HSE06 run on cubic Pd₃In (Pm-3m, no. 221), +1.5% biaxial strain in the (111) plane, other dimensions held (remark: doubtful: the k-mesh, or the interpolation on it, may be too coarse) finished: density of states within about 0.2 eV of the Fermi level = 0.480 states/eV per atom
HSE06 run on tetragonal LaAu₂Si₂ (I4/mmm, no. 139) finished: volume = 20.1 Å³ per atom [experiment: volume 19.15 Å³/atom (diffraction)]
LDA run on trigonal Ga₃PSb₂ (P3m1, no. 156) finished: volume = 25.0 Å³ per atom
PET-OMat-S (machine-learned potential) run on monoclinic CsRb₃Tl₂Ag₂Te₄ (Pm, no. 6), on the lattice of CsRb3Tl2In2Te4 finished: lowest optical phonon at the zone centre (negative if imaginary) = 12.58 cm⁻¹
MS-B86bl run on Hf2InN (P63/mmc) finished: volume = 16.6 Å³ per atom
r2SCAN run on rhombohedral BeHgS₂ (R3m, no. 160) (remark: without LO-TO splitting) finished: highest zone-center phonon frequency = 593 cm⁻¹
MACE-MPA-0 (machine-learned potential) run on Cu2AlSi2 (P-3m1) finished: lowest optical phonon at the zone centre (negative if imaginary) = -69.37 cm⁻¹
r²SCAN+SOC run on rhombohedral HfCu₃Se₃S (R3m, no. 160) finished: density of states within about 0.4 eV of the Fermi level = 0.684 states/eV per atom, energy of mixing from HfCu3S4 and HfCu3Se4 in the P-43m structure = -3.229 meV/atom